Computed values

Formula; Symmetry; System; experimental value; Functional; Remark; Result
TiPO3F3; P2_1/m, No. 11; without spin polarization; -; r2SCAN+rVV10; -; formation energy from the elements -3.06 eV/atom
K4WO4Te; Pm, No. 6; -; -; an optimally tuned hybrid (PBE-based); -; "optimally tuned αSR 41.9 %; WF spread Ω for the orbital used to tune the hybrid 3.32 Å²"
Mn3Cu3As2N; P-62m; -; -; DFT (r2SCAN); -; "largest site-resolved magnetic moment 3.68 μB; magnetization 0.00 T; absolute spin polarisation at the Fermi level 0.0 %; energetic preference for ferromagnetism over the lowest-lying alternative ordering -183.7 meV per magnetic atom"
chromium difluoride; Cmce, No. 64; -; CrF2 (P21/c): volume 12.96 Å³/atom (diffraction); r2SCAN+U; -; V/N 13.7 A^3/atom
SrGa2As2; P2/m, No. 10; -; -; hybrid DFT (HSE06); -; calculated direct gap Eg^dir 0.82 eV
NaMnCl4; R-3; transition: Curie; -; r2SCAN+U fit to orders, Monte Carlo; -; Curie temperature from energy mapping 81 K
NaDySe2; R-3m; -; -; hybrid DFT (HSE06); 4f levels left out; calculated bandgap energy 2.59 eV
Ba3AlSb3; Cmce; -; -; HSE06 under pressure (with r2SCAN+rVV10's cells and pressures); -; derivative of the minimum direct HSE06 bandgap with respect to ln V 1.36 eV
In2Th3I14; C2; -; -; hybrid DFT (HSE06); -; calculated bandgap energy 2.88 eV
potassium monoferrite; Pna2_1, No. 33; -; KFeO2 (Pbca): ordered moment 3.91 μB (for Fe); r2SCAN+U; -; "largest site-resolved magnetic moment 3.68 μB; magnetization 0.00 T; energetic preference for ferromagnetism over the lowest-lying alternative ordering -315 meV per magnetic atom"
RhPS; Pca21; -; -; DFT-PBE; -; net magnetic moment μ 0.00 μB/atom
ZrCu; P21/m; -; ZrCu (amorphous): density 7.3 g/cm³; DFT (r2SCAN); -; "theoretical density 7.37 g/cm3; decomposition energy (negative if stable) 30 meV atom⁻¹; cohesive energy Ec 4.93 eV/atom; N(EF) 0.84 per eV per atom"